DFT results

We ran revPBE on LiNiLa2Sb4 (space group P-4m2) (+2% (100) biaxial strain, out-of-plane dimension fixed) and found that its DOS near E_F (about ±0.2 eV) is 0.446 states/eV per atom.
When InCoNb2S2 (space group Pm) (-1.5% (001) biaxial strain) is calculated with PBE, the DOS near E_F (about ±0.2 eV) is 0.543 states/eV per atom, the E_strained − E_unstrained is 5.067 meV/atom and the mean in-plane stress (negative in compression) is -3.071 GPa.
We ran PBEsol on GaInNi4Mn2 (space group R-3m) (uniaxially strained by -1.2% along [1-100]) and found that its DOS near E_F (about ±0.2 eV) is 0.657 states/eV per atom, its spin polarization P close to the Fermi level is -28.30 %, its largest local magnetic moment (spin contribution) is 3.354 Bohr magnetons, its E_strained − E_unstrained is 0.624 meV/atom and its uniaxial normal stress (compression negative) is -1.397 GPa.
We ran PBE on FeTi2CSn (space group P4/mmm) (remark: not the ground state) and found that its DOS near E_F (about ±0.2 eV) is 1.005 states/eV per atom, its spin polarization P close to the Fermi level is -1.47 % and its largest local magnetic moment (spin contribution) is 1.934 Bohr magnetons.
When Li2O3 (space group Pn-3m) (on the lattice of Ag2O3) is calculated with RPBE (remark: doubtful), the DOS near E_F (about ±0.2 eV) is 0.782 states/eV per atom.
When Ti3ZrSi2Ge2 (space group Pm) (-1.6% (010) biaxial strain) is calculated with r2SCAN, the DOS near E_F (about ±0.2 eV) is 0.393 states/eV per atom, the E_strained − E_unstrained is 7.575 meV/atom and the mean in-plane stress (negative in compression) is -4.687 GPa.
We ran LDA on Be2CaGe2 (space group P4/nmm) and found that its DOS near E_F (about ±0.2 eV) is 0.159 states/eV per atom.
We ran WC on D023 hafnium trialuminide and found that its DOS near E_F (about ±0.2 eV) is 0.289 states/eV per atom.
We ran RPBE on NbTaN2 (space group Pmm2) and found that its DOS near E_F (about ±0.2 eV) is 0.056 states/eV per atom.
When Ag2Li (space group P-62m) is calculated with r2SCAN (remark: doubtful: the k-mesh, or the interpolation on it, may be too coarse), the DOS near E_F (about ±0.2 eV) is 0.234 states/eV per atom.
When yttrium nickel borocarbide (YNi2B2C) (space group I4/mmm) is calculated with PBEsol, the DOS near E_F (about ±0.2 eV) is 0.468 states/eV per atom.
We ran r²SCAN+D3(BJ)+SOC on MoNb (space group Cmmm) and found that its DOS near E_F (about ±0.2 eV) is 0.581 states/eV per atom and its mean Fermi speed is 7.911 10⁵ m/s.
We ran r2SCAN on CoFeSi4 (space group R-3m) (at 10 GPa) and found that its DOS near E_F (about ±0.2 eV) is 0.527 states/eV per atom.
We ran vdW-DF on TaHfC2 (space group P-4m2) and found that its DOS near E_F (about ±0.2 eV) is 0.347 states/eV per atom, its mean Fermi speed is 5.736 10⁵ m/s, its G_Hill is 68.42 GPa, its E_Hill is 182.7 GPa, its elastic stiffness c11 is 286.2 GPa and its elastic stiffness c12 is 119.8 GPa. As measured, TaHfC2 (alloy, Fm-3m) has a Young's modulus of 523.8 GPa.
We ran PBE+D3 on LaZn2 (space group P6/mmm) and found that its DOS near E_F (about ±0.2 eV) is 0.844 states/eV per atom and its mean Fermi speed is 3.983 10⁵ m/s.
We ran LDA on GaBAsSb (space group P3m1) and found that its DOS near E_F (about ±0.2 eV) is 0.403 states/eV per atom and its mean Fermi speed is 8.452 10⁵ m/s.